Simulation summary

## Co2FeAl (Fm-3m), +1.5% uniaxial strain along [111]
DFT (r2SCAN) results
magnetization M: 1.25 μB/atom
experimental value: unstrained Co2FeAl (Fm-3m): saturation moment per atom 1.317 μB

## SrCoS2O8 (C2/m)
LDA+U results
magnetization M: 0.25 μB/atom

## CaMnO8Te2 (C2/m)
SCAN+rVV10 results
magnetization M: 0.25 μB/atom

## Ti2Cd (P63/mmc)
DFT (PBEsol) results
magnetization M: 0.48 μB/atom